At the rSCAN level, rutile MgF2 shows a volume per atom of 10.7 Å³/atom. When it is measured, the volume is 10.87 Å³/atom (diffraction).
At the DFT (PBEsol) level, zinc-blende ZnSe [F-43m] (at 2 GPa) shows a calculated direct band gap of 1.355 eV. Experiment gives ZnSe (F-43m) at ambient pressure a band gap of 2.82 eV.